Computed values

Hf2ZrAgN (P2/m) was studied in HSE, where its density of states within about 0.4 eV of the Fermi level equals 0.368 states/eV per atom.
Within HSE, a neutral Mg vacancy (11-fold site) in BaMg6Zn4 (P-6m2) (33-atom cell) is found to have a density of states within about 0.4 eV of the Fermi level of 0.379 states/eV per atom.
Within PET-MAD-S 1.6 (machine-learned potential), Pb4ZrHf3Mg8 (I4/mmm, tetragonal) is found to have a bulk modulus of 60 GPa.
A slab cut parallel to the (010) plane of CoFe3Mn (about 8 Å thick (on the ordered crystal's own axes), with Ni for the outermost Mn) was studied in HISS, where its density of states within about 0.2 eV of the Fermi level equals 0.245 states/eV per atom, its spin polarisation near the Fermi level equals -8.27 % and its largest spin moment on one atom equals 3.761 μB.
FeCsS2O8 (P-3, trigonal) was studied in PBEsol+DMFT (remark: not the ground state), where its largest lasting moment of a d shell in the paramagnet equals 4.727 μB and its largest instantaneous moment of a d shell equals 4.752 μB.
Cu4Yb3Si4 (C2/m, monoclinic) was studied in GGA-PBEsol (remark: doubtful: the average over energy may be far from the value at the Fermi level itself, and can even change the other way), where its density of states within about 0.4 eV of the Fermi level equals 3.355 states/eV per atom.
Within GGA-PBEsol, Ca(La) in Sn3La4 (I-43d, cubic) (6.25% Ca) (remark: doubtful) is found to have a density of states within about 0.4 eV of the Fermi level of 0.727 states/eV per atom.
Within PBEsol+D3, a (11-20)-oriented Na5HCl4 surface (R-3m, rhombohedral) (3.9 Å film) is found to have an ionization energy of 4.83 eV.
Within HSE, zircon-type scandium orthovanadate (I4_1/amd, tetragonal) is found to have a calculated widest gap near the Fermi level of 4.256 eV and a calculated gap between filled and empty levels of 4.256 eV. In the lab, it shows an optical gap of 3.49 eV (77 K, lowest band of the luminescence excitation spectrum).
A nanosheet of VHfS2Se2 (Pm, monoclinic) (2 layers) was studied in r2SCAN+D3(BJ), where its density of states within about 0.2 eV of the Fermi level equals 0.275 states/eV per atom, its spin polarisation near the Fermi level equals 67.97 % and its largest spin moment on one atom equals 1.344 μB.
Al4Ni3Pt (I4/mmm, tetragonal) was studied in GGA-PBEsol, where its elastic constant C33 equals 217.6 GPa, its elastic constant C44 equals 116.0 GPa, its Poisson's ratio (Hill average) equals 0.340, its longitudinal speed of sound in a polycrystal equals 5.761 km/s, its transverse speed of sound in a polycrystal equals 2.839 km/s and its elastic Debye temperature equals 409.7 K.
Within rev-vdW-DF2, MgRhPdZn (F-43m) is found to have a density of states within about 0.4 eV of the Fermi level of 0.309 states/eV per atom.
a (0 1 0)-oriented Zn6AgPt5 surface (Cmmm, orthorhombic) (6.0 Å film) was studied in GGA-PBEsol, where its surface energy equals 1.73 J/m².
Within mBEEF, Sc(Ti) in WTiZr3Si3 (P-6c2, hexagonal) (1 in 4) (remark: doubtful: it includes the strain energy of another functional's geometry) is found to have a substitution energy of 0.51 eV.
A neutral Ge-on-Sn antisite (site 3 of 6) in Sn6Ge7Si3 (Pm) (32-atom cell, from the pure elements) was studied in GGA-PBEsol, where its formation energy equals -0.27 eV.
A neutral N interstitial in Sc3Ag4Ge2 (P31m) (27-atom cell) was studied in GGA-PBEsol, where its density of states within about 0.4 eV of the Fermi level equals 0.458 states/eV per atom.
Within LDA, a (10-10)-oriented WNiP2 surface (P6_3/mmc, hexagonal) (5.7 Å film) is found to have a density of states within about 0.2 eV of the Fermi level of 0.686 states/eV per atom.
Within HSE, the (11-20) surface of Pd7Ag2 (P-31m) (9.6 Å film) is found to have a calculated band gap of 0.00 eV.
Within r²SCAN, Br(Se) in Ti3NSe (Cmcm, orthorhombic) (1 in 6) is found to have a lattice constant a of 3.239 Å, a lattice constant b of 10.64 Å, a lattice constant c of 7.834 Å, a mean distance from the doped site to its 8 nearest neighbours of 2.691 Å and a change in volume per atom of 0.709 %.
Within GGA-PBEsol, CsKNaP (P-3m1) is found to have a formation energy of -0.27 eV per atom.
Within HSE03, the (010) surface of SnGe2SeTe2 (Cm) (4.2 Å film) is found to have an ionization energy of 4.72 eV.
A slab cut parallel to the (100) plane of Al8W3 (about 13 Å thick ({320} on the underlying tetragonal axes), with Co for the outermost Al) was studied in r²SCAN (remark: doubtful: the cell isn't fully relaxed), where its magnetic moment equals 0.12 μB per atom.
Si(Ni) in L12 Ni3Mn (Pm-3m, cubic) (1 in 24) was studied in GGA-PBEsol, where its density of states within about 0.4 eV of the Fermi level equals 0.993 states/eV per atom, its spin polarisation near the Fermi level equals 22.12 % and its largest spin moment on one atom equals 3.133 μB.
Within HSEsol, a (10-10)-oriented Ga4NiCo2Ir surface (R-3m, rhombohedral) (3.6 Å film) is found to have a magnetic moment of 0.48 μB per atom.
ZrScSe3 (P-6c2, hexagonal) was studied in mBEEF, where its formation energy equals -1.60 eV per atom.
ScNiAl5 (P4/mmm) was studied in PET-OMat-S (machine-learned potential), where its volume equals 16.3 Å³ per atom.
Fe(Tc) in alpha-technetium(III) chloride (1 in 6) was studied in r2SCAN+rVV10, where its net spin moment of the cell equals 1 μB.
Within LDA, neutral V(Na) in B1 table salt (32-atom cell) is found to have a calculated widest gap near the Fermi level of 4.859 eV and a calculated gap between filled and empty levels of 0.000 eV. In the lab, undoped NaCl (NaCl structure, Fm-3m) shows a band gap of 8.6 eV.
Within GGA-PBEsol, neutral V(Os) in cubic Laves phase Os2Th (24-atom cell) is found to have a density of states within about 0.4 eV of the Fermi level of 1.011 states/eV per atom.
Within r²SCAN, ZnMgO2 (P-6m2, hexagonal) is found to have a volume of 11.2 Å³ per atom.
A neutral Ir vacancy (site 1 of 2) in RuIr2Co (I-4m2) (32-atom cell, from the pure elements) was studied in r²SCAN (remark: doubtful: the cells may be in different spin or electronic states, so their differences needn't come from the stated change), where its formation energy equals 0.93 eV.
a (11-20)-oriented CsClF6 surface (R-3m, rhombohedral) (14.3 Å film) was studied in HSEsol, where its electron affinity equals 4.50 eV.